DFT results

At the WC level, RhCd₂ [P4/mmm, tetragonal] ((001)-plane biaxial strain: -0.8%) shows a volume per atom of 20 Å³/atom.
At the PET-OMAD-S (machine-learned potential) level, B2 ZrRu [Pm3̄m, cubic] shows a volume per atom of 17 Å³/atom. Measurements on it find a volume of 17.21 Å³/atom (diffraction).
According to PBEsol, Ge₈SSe₃Te₄ [C2/m, monoclinic] has a volume per atom of 23 Å³/atom.
According to PBEsol, CaCdGeP₂ [P6₃mc, hexagonal] (uniaxially strained by +2% along [112̄0]) has a volume per atom of 23 Å³/atom.
At the RPBE level, MnAl [Pm3̄m, cubic] (remark: not the ground state) shows a volume per atom of 14 Å³/atom.
According to revPBE, BaAlSiH [P3m1, trigonal] ((0001)-plane biaxial strain: -0.5%) has a volume per atom of 22 Å³/atom.
At the MACE-MPA-0 (machine-learned potential) level, Cu₆Sn₅ [C2/c, monoclinic] ((001)-plane biaxial strain: +3%) shows a volume per atom of 19 Å³/atom. In the lab, unstrained Cu6Sn5 (C2/c) shows a volume of 17.78 Å³/atom (diffraction).
According to PBEsol, CdMnSe₂ [Cm, monoclinic] ((010)-plane biaxial strain: +0.8%) has a volume per atom of 26 Å³/atom.
According to rSCAN, CoNiAl2 [P4/mmm] (at 6 GPa) has a volume per atom of 11 Å³/atom.
At the PET-OMat-S (machine-learned potential) level, Hf₃NbO₈ [P4̄m2, tetragonal] ((001)-plane biaxial strain: +1%) shows a volume per atom of 11 Å³/atom.
According to PET-MAD-S 1.6 (machine-learned potential), Sc₂GaN₃ [C2/m, monoclinic] has a volume per atom of 11 Å³/atom.
According to PBEsol, ZrMoIr2Si2 [Pmc21] has a volume per atom of 15 Å³/atom.